DFT results

Ag3AuIn4O8 [R-3m]
functional: OFR2
remark: doubtful: it includes the strain energy of another functional's geometry
excess enthalpy over a mechanical mixture of R3̄m AgInO₂ and R3̄m AuInO₂: -9.221 meV per atom

trigonal ScTeI [P3m1], neutral tellurium vacancy (VTe), 27 atoms per supercell, pure elements as reference
functional: rVV10
formation energy E_f: 3.3 eV

tetragonal SrRuFeGe₂ [I4̄m2]
functional: DFT (PBEsol)
mean density of states in a window of roughly ±0.2 eV centred on E_F: 0.783 states/eV per atom
near-E_F spin polarization: -55.46 %
largest local magnetic moment (spin contribution): 1.721 Bohr magnetons

Pd6SnTe2 [P31m], Br substituting for Te, 1 in 12
functional: r2SCAN-L
remark: doubtful: it includes the strain energy of another functional's geometry
substitution energy: 0.7 eV

rhombohedral MoAl₅ [R3̄c]
functional: DFT-LDA
mean density of states in a window of roughly ±0.4 eV centred on E_F: 0.277 states/eV per atom

tetragonal CdZnGe₂As₄ [I4̄]
functional: HSEsol
mean atomic volume: 23 Å³/atom

orthorhombic RbUAuSe₃ [Cmcm]
functional: r2SCAN meta-GGA
net spin moment: 0.3 μ_B/atom

rhombohedral Th₃N₄ (thorium(IV) nitride) [R3̄m], phosphorus replacing nitrogen (PN) (3-fold site), 3.57% P doping
functional: HSE06 hybrid DFT
calculated largest eigenvalue gap in the neighborhood of the Fermi level: 2.379 eV
calculated occupied-unoccupied gap: 2.379 eV
experiment: undoped Th3N4 (R-3m): band gap = 1.7 eV

HfTa5Mo4 [P4/mmm]
functional: r2SCAN meta-GGA
mean density of states in a window of roughly ±0.2 eV centred on E_F: 0.889 states/eV per atom

(010)-oriented orthorhombic Y₃GaSe₂ surface [Immm], 11.5 Å slab
functional: HSE06 hybrid DFT
mean density of states in a window of roughly ±0.2 eV centred on E_F: 0.226 states/eV per atom

orthorhombic AuAl [Cmcm], indium replacing aluminum (InAl), substitution level 1/12
functional: rev-vdW-DF2
remark: doubtful
mean density of states in a window of roughly ±0.4 eV centred on E_F: 0.264 states/eV per atom

(101̄0)-oriented trigonal TiMn₂O₆ surface [P3̄1m], 16.5 Å slab
functional: GAM
remark: not the ground state
WF: 5.7 eV

(112̄0)-oriented rhombohedral NaCd₄As₃ surface [R3̄m], 11.1 Å slab
functional: HSE06 hybrid DFT
electron affinity: 4.5 eV

Zn5CdSnO8 [Immm]
functional: HSEsol
remark: doubtful: it includes the strain energy of another functional's geometry
excess enthalpy over a mechanical mixture of Fm3̄m Cd₆SnO₈ and Fm3̄m Zn₆SnO₈: 27.94 meV per atom

Ba2Ag6In [P-3m1]
functional: DFT (PBEsol)
mean atomic volume: 24 Å³/atom

Pd2SbTe3 [P-3], Sn substituting for Sb, 1 in 6
functional: MS-PBEl
mean density of states in a window of roughly ±0.4 eV centred on E_F: 0.459 states/eV per atom

(100)-oriented tetragonal HfNb₄N₅ surface [I4/m], 3.5 Å slab
functional: r2SCAN+SOC
γ_surf: 1.7 J m⁻²

monoclinic YSc₃In₂N₆ [C2], silicon replacing nitrogen (SiN) (site 1 of 3), substitution level 1/18
functional: HSE06 hybrid DFT
calculated largest eigenvalue gap in the neighborhood of the Fermi level: 1.094 eV
calculated occupied-unoccupied gap: 0.000 eV

trigonal CoAuIn [P3m1]
functional: r2SCAN meta-GGA
remark: doubtful: it includes the strain energy of another functional's geometry
formation enthalpy: 0.1 eV per atom

beta-TeI [C2/m], sheet, 1 layer
functional: HSE06+D3(BJ)
electron affinity: 4.6 eV

(101̄0)-oriented hexagonal BaIrGa₂ surface [P6₃/mmc], 3.7 Å slab
functional: SevenNet-l3i5 (machine-learned potential)
γ_surf: 0.9 J m⁻²

SrLaSi4 [I-4m2], (100) surface, 8.7 Å film
functional: HSE06 hybrid DFT
WF: 3.3 eV

CaIn2PbBr6 [R3]
functional: HSE06 hybrid DFT
formation enthalpy: -1.3 eV per atom

(112̄0)-oriented rhombohedral TiIr₂RhAl₄ surface [R3̄m], 8.5 Å slab
functional: r2SCAN meta-GGA
remark: not the ground state
calculated VBM–CBM gap: 0.0 eV

orthorhombic ordered Cd₀.₇₅Hg₀.₂₅As₂ [C222]
functional: DFT (PBEsol)
mean atomic volume: 25 Å³/atom

D019 Ti₃In [P6₃/mmc], copper replacing indium (CuIn), 25% Cu doping
functional: HSE12s
mean density of states in a window of roughly ±0.4 eV centred on E_F: 0.916 states/eV per atom

PtPbAsO6 [P312], neutral Pb interstitial, 27-atom cell
functional: HSEsol
remark: doubtful: a missing or small moment may come from starting with too little spin, or none
mean density of states in a window of roughly ±0.4 eV centred on E_F: 0.187 states/eV per atom

Ta2AlC MAX phase [P63/mmc], Au substituting for Al, 1 in 8
functional: N12
mean density of states in a window of roughly ±0.4 eV centred on E_F: 0.356 states/eV per atom

tetragonal Zr₂NiAl₈ [P4/mmm], neutral antisite zirconium on the aluminum sublattice (ZrAl) (site 2 of 3), 44 atoms per supercell, pure elements as reference
functional: TM
remark: doubtful: it includes the strain energy of another functional's geometry
formation energy E_f: 0.4 eV

monoclinic LiH₂N [C2/c], atomically thin sheet, thickness 1 layer
functional: r2SCAN+D3(BJ)
directional harmonic mean hole mass ⟨1/m_h*⟩⁻¹: 1.145 m0

Ti4CuBi2 [C2/c], neutral Bi vacancy, 28-atom cell
functional: DFT-LDA
mean density of states in a window of roughly ±0.4 eV centred on E_F: 1.391 states/eV per atom

(112̄0)-oriented hexagonal Ti₄GaC₂S surface [P6̄m2], 4.7 Å slab
functional: DFT-LDA
mean density of states in a window of roughly ±0.2 eV centred on E_F: 0.697 states/eV per atom